{"formula": "hexagonal praseodymium(III) oxide", "case": "-4.5% uniaxial strain along [1-100]", "xc": "DFT (PBE)", "volume [Å³ per atom]": 15, "experiment": "unstrained Pr2O3 (P321): volume = 15.40 Å³/atom (diffraction)"}
{"formula": "NaBiTi2O6", "sg": "Cmm2", "case": "at 4 GPa", "xc": "DFT-LDA", "volume [Å³ per atom]": 11}